First-principles data

orthorhombic Pd4Ni3La2 (space group Fmmm, #69) by HSE06 hybrid DFT -> near-Fermi-level density of states (DOS, window half-width ≈ 0.2 eV) 0.333 states/eV per atom
tetragonal Fe2NbZr3 (space group P4/mmm, #123) by HSE06 hybrid DFT -> lowest q = 0 optical phonon frequency ν_opt (minus sign if imaginary) 97.17 cm⁻¹
triclinic Zn2Ge2PAs3 (space group P1, #1) by r2SCAN meta-GGA -> maximum distance from As to its first-shell neighbors 2.532 angstrom
tetragonal ZrAu3NaTe4 (space group P-42m, #111), -2.4% biaxial strain in the (100) plane by DFT-LDA -> hole effective mass mh* harmonically averaged over directions 0.584 m_0
rhombohedral CoFe3AlZr (space group R3m, #160) by DFT (PBEsol) (remark: not the ground state) -> net magnetization 0.00 Bohr magnetons per atom
cubic Fe7LaO12 (space group Im-3, #204) by r2SCAN meta-GGA -> net magnetization 1.22 Bohr magnetons per atom
triclinic Cu2C3S3 (space group P-1, #2) by PBEsol+DMFT -> maximum dynamically screened moment of a d shell in the paramagnetic state 0.032 μ_B, largest instantaneous d-shell moment m_inst 0.465 μ_B, quasiparticle mass enhancement 1.007
monoclinic GaInB4As6 (space group Cm, #8), -2% uniaxial strain along [001] by r2SCAN meta-GGA -> calculated bandgap 0.42 eV
monoclinic C6H5N3OTe (space group P21, #4), at 6 GPa by revPBE0 -> calculated minimum direct energy gap 3.031 eV
cubic RhTlCs2Cl6 (space group Fm-3m, #225) by r2SCAN meta-GGA -> bulk modulus K 24 GPa
Ca3MgMo4O16 (space group C2), +3% shear strain between [001] and [010] by DFT (PBEsol) (remark: doubtful) -> conduction-band effective mass 7.85 m_0
tetragonal CoFe2ScC (space group P4/mmm, #123) by r2SCAN meta-GGA -> near-Fermi-level density of states (DOS, window half-width ≈ 0.2 eV) 0.905 states/eV per atom, spin polarization around the Fermi energy -42.90 %, highest spin moment of any atom 2.382 μ_B
FeF3 (space group Pm-3m), spins up-down-up-down by HSE06 hybrid DFT (remark: doubtful) -> calculated bandgap 3.76 eV
tetragonal GeSnSTe (space group I-4m2, #119) by PET-OMat-S (machine-learned potential) -> lowest q = 0 optical phonon frequency ν_opt (minus sign if imaginary) -150.4 cm⁻¹
In3Al2P3As2 (space group R3m) by N12 -> hole effective mass mh* harmonically averaged over directions 0.191 m_0
Ta3Cr4 (space group I4/mmm), on the lattice of Ta3Nb4 by DFT (PBEsol) -> mean nearest-neighbour distance 2.801 angstrom, mean Cr-site bond distance (CN = 8) 2.824 angstrom
Cu4Al (space group P213), +3% biaxial strain in the (001) plane by r2SCAN meta-GGA -> near-Fermi-level density of states (DOS, window half-width ≈ 0.4 eV) 0.267 states/eV per atom, average of the two in-plane principal stresses (tension taken as positive) 4.296 GPa
rocksaline WMgN2 by MACE-MPA-0 (machine-learned potential) (remark: without LO-TO splitting) -> highest phonon wavenumber at q = 0 (without LO–TO splitting) 550 cm⁻¹
rhombohedral LaInS2 (space group R-3m, #166) by DFT (PBEsol) -> near-Fermi-level density of states (DOS, window half-width ≈ 0.2 eV) 0.449 states/eV per atom, average Fermi velocity 5.264 10⁵ m/s
Mn3Pd4 (space group C2/m) by PBEsol+DMFT (remark: not the ground state) -> maximum dynamically screened moment of a d shell in the paramagnetic state 3.994 μ_B, largest instantaneous d-shell moment m_inst 4.077 μ_B
triclinic C6H12Cl2HgN4O3 (space group P-1, #2) by rVV10 -> volume per atom 10.5 Å³ per atom [measured: volume = 10.76 Å³/atom (294 K, diffraction)]
Pb2SeTe, 2D form by HSE06 hybrid DFT -> conduction band minimum below the vacuum level 3.29 eV
tetragonal MnCuSrGe2 (space group I-4m2, #119), +3% uniaxial strain along [001], other dimensions held by DFT (PBEsol) -> near-Fermi-level density of states (DOS, window half-width ≈ 0.2 eV) 0.538 states/eV per atom, spin polarization around the Fermi energy -4.76 %, highest spin moment of any atom 3.204 μ_B, E_MAE (easy axis > 0) -0.009 meV atom⁻¹, magnetocrystalline anisotropy constant K (K > 0 for an easy axis) -0.074 MJ/m³, orbital moment of the most magnetic element 0.013 μ_B
BaCaSnBiO6 (space group F-43m), at 6 GPa by r2SCAN meta-GGA -> lattice constant a 8.323 angstrom, mass density 6.926 g/cm3, mean nearest-neighbour distance 2.217 angstrom, shortest Ba–neighbor distance in the first coordination shell 2.943 angstrom, maximum distance from Ba to its first-shell neighbors 2.943 angstrom, ΔV/V0 -3.847 %
monoclinic W3Se4STe (space group Cm, #8), at 2 GPa by GFN1-xTB (tight binding) -> calculated bandgap 0.87 eV
MgMo5Se8 (space group F-43m), on the lattice of MgCr5Se8 by HSE06 hybrid DFT -> calculated minimum direct energy gap 0.869 eV
trigonal Cu5NiRh4 (space group P3m1, #156) by PET-OMat-S (machine-learned potential) -> volume per atom 12.9 Å³ per atom
tetragonal GeZr3O8 (space group P-4m2, #115) by MACE-MPA-0 (machine-learned potential) -> volume per atom 11.5 Å³ per atom [measured: GeZr3O8 (I-42m): volume = 10.91 Å³/atom (diffraction)]
orthorhombic Cd2MgSSe2 (space group Cmc21, #36) by HSE06 hybrid DFT -> calculated bandgap 2.51 eV
tetragonal AuSrO2 (space group P4/mmm, #123) by SevenNet-l3i5 (machine-learned potential) -> Voigt–Reuss–Hill shear modulus 42.76 GPa, VRH Young's modulus 112.6 GPa, elastic tensor component C11 269.6 GPa, elastic tensor component C12 122.9 GPa, elastic tensor component C13 34.72 GPa, elastic tensor component C33 116.6 GPa
KYIn2I6 (space group R3) by HSE06 hybrid DFT -> lattice constant a 8.608 angstrom, lattice parameter c 22.41 angstrom, mass density 3.876 g/cm3, mean nearest-neighbour distance 3.167 angstrom
tetragonal Rh6CrLa (space group P4/mmm, #123) by DFT (PBEsol) -> near-Fermi-level density of states (DOS, window half-width ≈ 0.2 eV) 0.940 states/eV per atom, Voigt–Reuss–Hill shear modulus 88.61 GPa, VRH Young's modulus 231.5 GPa, elastic tensor component C11 315.9 GPa, elastic tensor component C12 163.2 GPa, elastic tensor component C13 143.8 GPa